Computed values

Formula; Space group; Case; Method; Remark; Result; experimental value
ordered Sn0.2Si0.3Ge0.5; I-4m2; +2.4% biaxial strain in the (001) plane; rSCAN; -; mean biaxial stress (tension positive) 2.861 GPa; -
KLuS2; R-3m; at 0.5 GPa; r2SCAN; without LO-TO splitting; highest optical phonon frequency at Γ 289 cm-1; KLuS2 (R-3m) at ambient pressure: highest zone-centre phonon = 287 cm⁻¹ (single crystal, 300 K, Raman)
Na2TaNbO6; Fm-3m; +2% uniaxial strain along [110]; GLLB-SC; -; average electron effective mass 0.54 m0; -
SmNiCu4Al7; Imm2; -; PBE; -; ΔHf -0.38 eV atom⁻¹; -
Cs4K2Co2O5; C2/m; -; r2SCAN; -; largest atomic spin magnetic moment 2.450 Bohr magnetons; -
alpha′-FeCo; -; -; PBE; -; "density of states N(E) averaged over approximately EF ± 0.2 eV 0.719 states/eV per atom; degree of spin polarisation around EF -61.63 %; polycrystalline shear modulus in the Voigt-Reuss-Hill approximation 92.31 GPa; VRH Young's modulus 238.6 GPa; C11 265.2 GPa; C12 155.0 GPa"; -
Cd2Zn6S7Se; Cm; +1.5% biaxial strain in the (010) plane; PBEsol; -; volume per atom 21.3 Å^3/atom; -
ScIn2AlO6; R3; -; SevenNet-l3i5 (machine-learned potential); -; "C44 70.41 GPa; Poisson's ratio (Voigt–Reuss–Hill average) 0.310; longitudinal wave velocity of the polycrystalline aggregate 6.876 km/s; aggregate shear-wave velocity VS 3.609 km/s; ΘD (elastic) 529.7 K"; -
CuFe; R-3m; -; PBEsol; -; magnetic moment per atom 1.14 μB per atom; CuFe (alloy, Fm-3m): saturation moment per atom = 1.162 μB (0 K, saturation magnetization)
wurtzite AlSb; P63mc; -; LDA; -; volume per atom 28.8 Å^3/atom; AlSb (F-43m): volume = 28.86 Å³/atom (diffraction)
SnSi3C2Ge2; Pmm2; +0.75% uniaxial strain along [010]; TPSS; -; theoretical band gap Eg 0.00 eV; -
ordered W0.5Mo0.5Se2; C2/m; -; PBE+D3(BJ); -; "smallest first-neighbour distance of selenium 2.530 Å; maximum first-shell bond length around selenium 2.534 Å"; -
FeCoB; Ima2; -; PET-OMat-S (machine-learned potential); without LO-TO splitting; highest optical phonon frequency at Γ 532 cm-1; -
WMoSTe3; Imm2; -2% biaxial strain in the (010) plane; r2SCAN; -; theoretical direct band gap 0.608 eV; -
AgCuCl2; P4/mmm; -; SevenNet-l3i5 (machine-learned potential); -; bulk modulus K 52 GPa; -
sudburyite (PdSb); P63/mmc; at 2 GPa; PBEsol; -; volumetric change -1.564 %; -
Ag3Cu3Al2; R-3m; -; PET-OMat-S (machine-learned potential); -; lowest Γ-point phonon frequency excluding acoustic modes (imaginary reported as negative) 43.74 cm-1; -
lead(II) selenide (PbSe); Cmcm; on the lattice of PbS; HSE06@PBE; doubtful; theoretical direct band gap 1.245 eV; unstrained PbSe (rocksalt, Fm-3m): smallest direct gap = 0.29 eV (300 K)
CsGaTe2; C2/c; -2% biaxial strain in the (010) plane; PBEsol; -; volume per atom 37.7 Å^3/atom; unstrained CsGaTe2 (C2/c): volume = 38.40 Å³/atom (diffraction)
NbMoN2; P-3m1; at 15 GPa; LDA; -; "density of states N(E) averaged over approximately EF ± 0.2 eV 0.384 states/eV per atom; mean magnitude of the group velocity on the Fermi surface 6.231 10⁵ m/s"; -
tin (Sn); Pm-3m; -; PBE; -; "density of states N(E) averaged over approximately EF ± 0.4 eV 0.579 states/eV per atom; maximum phonon frequency at Γ (simulation cell) 109.9 cm-1"; -
α-silicon nitride; -; +2% biaxial strain in the (0001) plane, other dimensions held; HSE06@PBE; -; theoretical direct band gap 5.819 eV; unstrained Si3N4 (P31c): optical gap = 5.6 eV (powder, diffuse reflectance edge)
CaMgS2; P4/mmm; on the lattice of SrMgS2; r2SCAN; -; "average distance from each atom to its closest neighbor 2.851 Å; average distance from the Ca site to its 6 nearest neighbors 2.855 Å"; -
Sc2InGaO6; R3; -2% biaxial strain in the (11-20) plane; PBEsol; -; "energy difference ΔE with respect to the unstrained lattice 8.126 meV per atom; mean biaxial stress (tension positive) -5.892 GPa"; -